Simulation summary

Compound; Space group; System; Method; Remark; Result; expt.
TiSSe; P3̄m1; -; r²SCAN+D3(BJ); -; "density 4.323 g/cm³; mean distance to the nearest neighbour 2.481 Å; lattice constant a 3.464 Å; lattice constant c 11.74 Å; mean distance from the Ti site to its 6 nearest neighbours 2.481 Å"; -
RuFeTe₂Se₂; P2/m; under biaxial strain of +1% in the (100) plane; PBE; "doubtful; without LO-TO splitting"; highest zone-center phonon frequency 281 cm⁻¹; -
ordered InP₀.₂₅Sb₀.₇₅; Pmm2; -; PBEsol; -; volume 32.1 Å³ per atom; -
PbAl2SnO6; I-42m; at 10 GPa; PBEsol; -; volume 10.1 Å³ per atom; -
InGaAsBi; Pmm2; -; PBE; doubtful; density of states within about 0.2 eV of the Fermi level 0.098 states/eV per atom; -
ordered In₀.₈₇₅Ga₀.₁₂₅Te₀.₁₂₅Se₀.₈₇₅; P3m1; -; vdW-DF-C09; -; volume 29.2 Å³ per atom; -
ordered In₀.₅Ga₀.₅Se; R3m; under biaxial strain of +2% in the (0001) plane; PBEsol+D3; -; volume 26.2 Å³ per atom; -
β-silicon nitride; P6₃/m; [11̄00], [112̄0] shear strain component = +4.5%; PBE; -; mean electron effective mass 0.50 electron masses; Si3N4 (amorphous): electron mass 0.5 m_e (film, approximate value)
YAlN2; C2/m; -; r2SCAN; -; volume 12.4 Å³ per atom; -
ordered W₀.₂₅Mo₀.₇₅S₂; P6̄m2; -; optB88-vdW; doubtful: the k-points may have missed a band edge, or a crossing of bands; calculated band gap 0.76 eV; -
α-caesium lead iodide; -; -; LDA; -; lowest optical phonon at the zone centre (negative if imaginary) -28.41 cm⁻¹; -
SrAu₂Se₄; I4₁/a; -; revTPSS; -; calculated band gap 0.47 eV; -
19H-SiC; P3m1; +3% uniaxial strain along [0001]; Tersoff (force field); -; volume 10.3 Å³ per atom; unstrained SiC (P3m1): volume 10.34 Å³/atom (diffraction)
Pb₄SnSe₅; I4/mmm; -; PBE; -; "lattice constant a 4.376 Å; lattice constant c 30.95 Å; density 7.522 g/cm³; mean distance to the nearest neighbour 3.071 Å; shortest distance from Se to its first shell of neighbours 3.036 Å; longest distance from Se to its first shell of neighbours 3.142 Å"; -
tin carbide (SnC); P3m1; -; PBE; -; energy relative to the P63mc structure 0.27 meV/atom; -
NiZn₅O₆; P3m1; under biaxial strain of +1% in the (0001) plane; PBEsol; -; volume 11.8 Å³ per atom; -
ordered Zn₀.₅Cd₀.₅PS₃; -; sheet, isotropic in-plane strain of -1%; PBE; -; "mean distance to the nearest neighbour 2.168 Å; height between the outermost atoms 3.341 Å; shortest distance from S to its first shell of neighbours 2.047 Å; longest distance from S to its first shell of neighbours 2.047 Å"; -
hexagonal BaBr2; P-62m; -; PBEsol; -; "density 5.061 g/cm³; mean distance to the nearest neighbour 3.265 Å; lattice constant a 8.397 Å; lattice constant c 4.790 Å; mean distance from the Br site to its first shell of neighbours 3.530 Å"; BaBr2 (orthorhombic, Pnma): density 4.781 g/cm³ (298 K)
Ba₃Zr₂S₇; I4/mmm; -; MACE-MPA-0 (machine-learned potential); -; volume 27.1 Å³ per atom; volume 26.55 Å³/atom (295 K, diffraction)
TiIn; P6̄m2; -; PBE; -; volume 20.2 Å³ per atom; -
RbLiCrO3; Cmcm; -; r2SCAN; -; net magnetic moment 0.33 μB per atom; -
CoPt3GeSi3; Pm; +2% biaxial strain in the (010) plane; SevenNet-0 (machine-learned potential); -; "energy relative to the unstrained cell 3.261 meV/atom; mean in-plane stress, positive in tension 1.683 GPa"; -
KNiZr₂F₁₁; P1̄; -; PBE+U; -; largest spin moment on one atom 1.860 μB; -
MgAg₂; Immm; ε = -2.25% along [001], all other strain components zero; PET-MAD-S 1.6 (machine-learned potential); -; "energy relative to the unstrained cell 3.127 meV/atom; uniaxial stress, positive in tension -2.625 GPa"; -
CsCl-type cesium iodide; Pm3̄m; -; PBEsol; -; calculated smallest direct gap 3.931 eV; band gap 6.14 eV (at 9 K, by three-photon spectroscopy, on a single crystal)
hafnium germanate (HfGeO₄); I4̄m2; -; AM05; -; static dielectric constant 11.6; -
SrLaCuO₄; Fmm2; -; rSCAN; -; density of states within about 0.4 eV of the Fermi level 0.251 states/eV per atom; -
Ga₃AsSb₂; I4̄m2; -; optB88-vdW; -; calculated band gap 0.00 eV; -
Ni2Cu3Al3; P4mm; at 15 GPa; PBEsol; -; change in volume -8.096 %; -
anatase-type stannic oxide; -; (100)-plane biaxial strain: -4.5%, cell clamped out of plane; PBEsol; -; mean electron effective mass 0.26 electron masses; unstrained SnO2 (P42/mnm): electron mass 0.3 m_e (density-of-states)
ordered In₀.₅Ga₀.₅S₀.₅Se₀.₅; -; sheet; HSEsol; -; calculated smallest direct gap 2.272 eV; -
Ba₂ScNbS₆; Fm3̄m; -; r2SCAN; -; formation energy -1.93 eV per atom; -